Calculated properties

C12H10Cl2HgN2O4 (space group P-1), at 2 GPa; rVV10; mean electron effective mass 3.17 electron masses
Sn3HfSSe7 (space group Cm), -0.5% [010] uniaxial strain; DFT-HSE06; calculated band gap 0.51 eV
Ba2NiO2F2 (space group I4/mmm); optB88-vdW; net magnetic moment 0.16 μB per atom
LaYO3 (space group Imma), -2% equibiaxial strain in (100); PET-OMat-S (machine-learned potential); volume 15.3 Å³ per atom
Ag2CdZn3Ga2S8 (space group P1), -3% [010] uniaxial strain; DFT-r2SCAN; calculated smallest direct gap 1.959 eV
Ba2SrFeS6 (space group I4/m); DFT-PBEsol; formation energy -1.17 eV per atom
Ta2CrMn (space group Fm-3m); DFT-r2SCAN; density of states within about 0.2 eV of the Fermi level 0.783 states/eV per atom; mean Fermi velocity 3.835 10⁵ m/s; shear modulus (Hill average) 99.72 GPa; Young's modulus (Hill average) 263.1 GPa; elastic constant C11 444.6 GPa; elastic constant C12 142.0 GPa
Ni5Ag3 (space group Fmmm), -1.2% uniaxial strain along [100]; PBEsol+DMFT; largest lasting moment of a d shell in the paramagnet 0.458 μB; largest instantaneous moment of a d shell 1.022 μB; mass enhancement of the quasiparticles 3.053
B1 YN, +1% [001] uniaxial strain; PBE0; calculated smallest direct gap 2.214 eV [measured: unstrained YN (Fm-3m): smallest direct gap 1.45 eV (powder, optical absorption edge)]
Nb3Hf2Ta3C8 (space group P2/m); DFT-r2SCAN; density of states within about 0.4 eV of the Fermi level 0.302 states/eV per atom; shear modulus (Hill average) 223.5 GPa; Young's modulus (Hill average) 539.0 GPa; Poisson's ratio (Hill average) 0.206; longitudinal speed of sound in a polycrystal 7.229 km/s; transverse speed of sound in a polycrystal 4.400 km/s
AlGa4NP4 (space group R3m), -1.5% biaxial strain in the (0001) plane; DFT-HSE06; calculated smallest direct gap 0.848 eV; energy relative to the unstrained cell 5.761 meV/atom; mean in-plane stress, positive in tension -3.433 GPa
C8H9ClN2O3 (space group P-1); r²SCAN+D4 (remark: doubtful); mean electron effective mass 5.05 electron masses
Hf2TiVO8 (space group C2/m); PET-OMat-S (machine-learned potential); bulk modulus 212 GPa
TiV3In2C2 (space group P3m1); DFT-r2SCAN; formation energy -0.55 eV per atom
LaTlSeTe (space group P-6m2); PET-OMat-S (machine-learned potential) (remark: without LO-TO splitting); highest zone-center phonon frequency 167 cm⁻¹
Ag2FeCuP2O8 (space group P-4); DFT-PBEsol (remark: doubtful); lattice constant c 6.083 Å
ordered Ba0.75Sr0.25Po (space group Pm-3m); DFT-HSE06; Poisson's ratio (Hill average) 0.249; longitudinal speed of sound in a polycrystal 2.828 km/s; transverse speed of sound in a polycrystal 1.634 km/s; elastic Debye temperature 152.1 K
GeSe2 (space group P41212), [100]–[001] shear strain: +1.5%; PET-OMat-S+D3(BJ) (machine-learned potential); energy relative to the unstrained cell 0.476 meV/atom; shear stress 0.386 GPa
PtCuGaMg (space group F-43m); DFT-r2SCAN; calculated band gap 0.00 eV
NaGaSTe (space group Ima2), at 4.5 GPa; DFT-PBEsol; mean electron effective mass 0.27 electron masses
MnCu2Zn (space group P4/mmm); HSE12s; net magnetic moment 0.00 μB per atom
monoclinic As2Te3, -0.8% equibiaxial strain in (100); HSE06+D3; longest distance from Te to its first shell of neighbours 3.274 Å; strain normal to the (100) plane 0.453 %
Ti2Ni4AlGa (space group P4/mmm); DFT-r2SCAN; volume 12.6 Å³ per atom
BaSr2ZnTe4 (space group P2/m); MACE-MPA-0 (machine-learned potential); formation energy -1.25 eV per atom
Sc4IrCu3 (space group P4/mmm); AM05; density of states within about 0.2 eV of the Fermi level 0.749 states/eV per atom
NiHgF6 (space group R-3); DFT-PBEsol; elastic constant C33 66.24 GPa; elastic constant C44 25.14 GPa; Poisson's ratio (Hill average) 0.315; longitudinal speed of sound in a polycrystal 2.928 km/s; transverse speed of sound in a polycrystal 1.522 km/s; elastic Debye temperature 217.5 K
Cu2InBSe4 (space group Fmm2); r²SCAN0; onset of strong absorption (10 per μm) 2.077 eV; reflectance at 589 nm 27.15 %; refractive index at 589 nm 3.086; extinction coefficient at 589 nm 0.500; refractive index at 193 nm 2.570; extinction coefficient at 193 nm 2.078
NaBaCoH6 (space group F-43m), [110]–[001] shear strain: +2.25%; LC-ωPBE; calculated band gap 9.66 eV
KTl3I4 (space group Cmmm); CAM-B3LYP; calculated smallest direct gap 5.233 eV
ZnAsP (space group P3m1); RPA@r²SCAN; formation energy 0.14 eV per atom
1T-NbS2; r²SCAN+D3(BJ); density of states within about 0.2 eV of the Fermi level 0.598 states/eV per atom; mean Fermi velocity 4.534 10⁵ m/s; energy relative to the R3m structure 20.58 meV/atom
C12H14Cl2P2O8 (space group P-1); r²SCAN+D3(BJ) (remark: doubtful); mean electron effective mass 2.89 electron masses